Crystal, Space group, Case, Functional, Remark, Result, expt.
rhombohedral Cd2Zn3STe4, "R3m, rhombohedral", -, HISS, -, computed minimum direct band gap 1.405 eV; hole conductivity effective mass (directional harmonic mean) 0.294 mₑ, -
orthorhombic Ta2O5, "Cmmm, orthorhombic", external pressure of 3 GPa, B3PW91, -, computed minimum direct band gap 4.485 eV, "Ta2O5 (Amm2) at ambient pressure: band gap 4.0 eV (powder, diffuse reflectance)"
rhombohedral Rb4PbP2, "R-3m, rhombohedral", -, HSE06, -, minimum optical phonon frequency ω_min at the Γ point (imaginary modes negative) -304.1 cm^-1, -
cubic WMnCrAl, "F-43m, cubic", -, HSE06, doubtful, minimum optical phonon frequency ω_min at the Γ point (imaginary modes negative) 167.7 cm^-1, -
rhombohedral Cd3Mg2SSe4, "R3m, rhombohedral", -, PBEsol, -, minimum optical phonon frequency ω_min at the Γ point (imaginary modes negative) 26.56 cm^-1, -
cubic MgHfNiZn, "F-43m, cubic", -, PBEsol+DMFT, -, maximum dynamically screened moment of a d shell in the paramagnetic state 0.074 μ_B; maximum short-time (τ = 0) d-shell moment 0.994 μ_B; quasiparticle mass renormalization 1.143, -
tetragonal ScMg2Sb, "P4/mmm, tetragonal", -, PBEsol, -, bulk modulus K 57 GPa, -
α-NaBH4, "F-43m, cubic", -, HSE06, -, average volume per atom 9.4 A^3/atom, -
tetragonal Rb5AuO2Te, "P4/mmm, tetragonal", -, PBEsol, -, Hill-averaged shear modulus G_H 10.14 GPa; VRH Young's modulus 26.42 GPa; C11 40.63 GPa; C12 8.19 GPa; C13 13.17 GPa, -
PtAu2Cu4, I4/mmm, -, rVV10, -, D(E) averaged from about 0.2 eV below to about 0.2 eV above E_F 0.322 states/eV per atom, -
orthorhombic PF3, "Ama2, orthorhombic", external pressure of 2 GPa, PBEsol+D3(BJ), -, minimum optical phonon frequency ω_min at the Γ point (imaginary modes negative) 92.98 cm^-1, -
Sr2CuO3, Immm, +2% uniaxial strain along [001], PBEsol, -, average volume per atom 14.3 A^3/atom, unstrained Sr2CuO3 (Immm): volume 14.54 Å³/atom (diffraction)
tetragonal NbVIr2, "P4/mmm, tetragonal", -, optB86b-vdW, -, D(E) averaged from about 0.2 eV below to about 0.2 eV above E_F 0.882 states/eV per atom; average Fermi velocity 4.164 10⁵ m/s, -
K2TeBr4, I4/mmm, on the lattice of K2TeI4, r²SCAN, -, mean nearest-neighbour (NN) spacing 3.055 Å; mean distance between the Br site and its first-shell neighbors 2.788 Å, -
orthorhombic MgScGaO4, "Imma, orthorhombic", -, evGW0@r2SCAN, -, computed minimum direct band gap 5.774 eV, -
hexagonal Ni3In2Sn, "P6/mmm, hexagonal", -, AM05, -, formation enthalpy -0.25 eV/atom, -